isotropic Eliashberg theory in PBEsol predicts that ZnAg2Ba [R-3m, rhombohedral] has a superconducting transition temperature from isotropic Eliashberg theory of 0.3 K.
isotropic Eliashberg theory in PBEsol gives Pd2Ba3 [R3m, rhombohedral] a superconducting transition temperature from isotropic Eliashberg theory of 0.0 K.
isotropic Eliashberg theory in PBEsol gives Ga2BeThB [I4mm, tetragonal] a superconducting transition temperature from isotropic Eliashberg theory of 0.4 K.
isotropic Eliashberg theory in PBEsol predicts that GaBaSi [P6_3/mmc, hexagonal] has a superconducting transition temperature from isotropic Eliashberg theory of 5.7 K.
isotropic Eliashberg theory in PBEsol predicts that Pd2LiH [I4/mmm, tetragonal] has a superconducting transition temperature from isotropic Eliashberg theory of 0.0 K.
isotropic Eliashberg theory in PBEsol gives Ga2Sr [P6/mmm, hexagonal] a superconducting transition temperature from isotropic Eliashberg theory of 0.2 K.
isotropic Eliashberg theory in PBEsol predicts that Pd2LaH2 [P6/mmm, hexagonal] has a superconducting transition temperature from isotropic Eliashberg theory of 0.9 K.
isotropic Eliashberg theory in PBEsol gives Au3Na2Si [R-3m, rhombohedral] a superconducting transition temperature from isotropic Eliashberg theory of 0.7 K.
isotropic Eliashberg theory in PBEsol predicts that TiS [P63/mmc] has a superconducting transition temperature from isotropic Eliashberg theory of 0.7 K.
isotropic Eliashberg theory in PBEsol predicts that AgPt2Ra2 [Immm, orthorhombic] has a superconducting transition temperature from isotropic Eliashberg theory of 0.0 K.
isotropic Eliashberg theory in PBEsol predicts that ThPt2 [I4/mmm] has a superconducting transition temperature from isotropic Eliashberg theory of 0.0 K.
isotropic Eliashberg theory in PBEsol predicts that PbTlAu [F-43m, cubic] has a superconducting transition temperature from isotropic Eliashberg theory of 1.5 K.
isotropic Eliashberg theory in PBEsol gives BiCaTe2 [P4/mmm, tetragonal] a superconducting transition temperature from isotropic Eliashberg theory of 2.5 K.
isotropic Eliashberg theory in PBEsol gives AgCa [Cmcm, orthorhombic] a superconducting transition temperature from isotropic Eliashberg theory of 0.0 K.
isotropic Eliashberg theory in r2SCAN predicts that InPdSc [P-62m, hexagonal] has a superconducting transition temperature from isotropic Eliashberg theory of 0.4 K.
isotropic Eliashberg theory in PBEsol predicts that Cd4Ir [Im-3m, cubic] has a superconducting transition temperature from isotropic Eliashberg theory of 0.7 K.
isotropic Eliashberg theory in r2SCAN gives RhSr2H6 [Fm-3m, cubic] a superconducting transition temperature from isotropic Eliashberg theory of 0.0 K.
isotropic Eliashberg theory in PBEsol predicts that NbZrAs [I4/mmm, tetragonal] has a superconducting transition temperature from isotropic Eliashberg theory of 2.1 K.
isotropic Eliashberg theory in PBEsol predicts that CdPdLu [P-62m, hexagonal] has a superconducting transition temperature from isotropic Eliashberg theory of 0.8 K.
isotropic Eliashberg theory in PBEsol predicts that RbRh2Sb2 [I4/mmm] has a superconducting transition temperature from isotropic Eliashberg theory of 0.0 K.
isotropic Eliashberg theory in PBEsol gives LuTl [Pm-3m] a superconducting transition temperature from isotropic Eliashberg theory of 0.3 K.
isotropic Eliashberg theory in PBEsol gives Zr3Te2 [I4/mmm, tetragonal] a superconducting transition temperature from isotropic Eliashberg theory of 0.0 K.
isotropic Eliashberg theory in PBEsol predicts that B2 ScPt [Pm-3m] has a superconducting transition temperature from isotropic Eliashberg theory of 2.6 K.
isotropic Eliashberg theory in PBEsol predicts that ReTi2 [P-3m1, trigonal] has a superconducting transition temperature from isotropic Eliashberg theory of 0.4 K.
isotropic Eliashberg theory in PBEsol predicts that PdSbAs [P2_13, cubic] has a superconducting transition temperature from isotropic Eliashberg theory of 0.0 K.
isotropic Eliashberg theory in PBEsol gives Heusler InPd2Lu a superconducting transition temperature from isotropic Eliashberg theory of 0.3 K.
isotropic Eliashberg theory in r2SCAN predicts that Li5Si2 [R-3m, rhombohedral] has a superconducting transition temperature from isotropic Eliashberg theory of 0.0 K.
isotropic Eliashberg theory in PBEsol gives TcTaHf [I4mm, tetragonal] a superconducting transition temperature from isotropic Eliashberg theory of 0.0 K.
isotropic Eliashberg theory in PBEsol predicts that full-Heusler AlAu2Sc has a superconducting transition temperature from isotropic Eliashberg theory of 4.4 K. In the lab, AlAu2Sc (Fm-3m) shows a superconducting temperature of 4.95 K (from the heat capacity, on a polycrystal).
isotropic Eliashberg theory in PBEsol gives BeBa2Si3 [Imm2, orthorhombic] a superconducting transition temperature from isotropic Eliashberg theory of 0.5 K.
isotropic Eliashberg theory in PBEsol predicts that Al2IrLi3 [P-3m1, trigonal] has a superconducting transition temperature from isotropic Eliashberg theory of 1.7 K.
isotropic Eliashberg theory in PBEsol gives RuH [Fm-3m, cubic] a superconducting transition temperature from isotropic Eliashberg theory of 2.2 K.